At the PBEsol level, BaSrZnMoO6 (F-43m) shows a static dielectric constant κ of 55.8.

At the r2SCAN+D3(BJ) level, NiO₂ (P6₃mc) (-0.75% (0001) biaxial strain) shows a volume per atom of 9.7 A^3/atom.

At the HSE06 level, Cr₃WSi₈ (C222) shows an E_f of -0.04 eV/atom.

According to HSE06, Ag2GeO3 (P212121) has a cell length a of 4.650 Å, a lattice constant b of 7.197 Å, a c-axis lattice parameter of 10.54 Å, a ρ of 6.333 g/cc, a mean nearest-neighbour distance of 1.910 Å and an average distance from Ag to its 2 nearest neighbors of 2.259 Å. Measurements on it find a = 4.631, b = 7.139, c = 10.408 Å (X-ray powder diffraction, on the paper's own axes).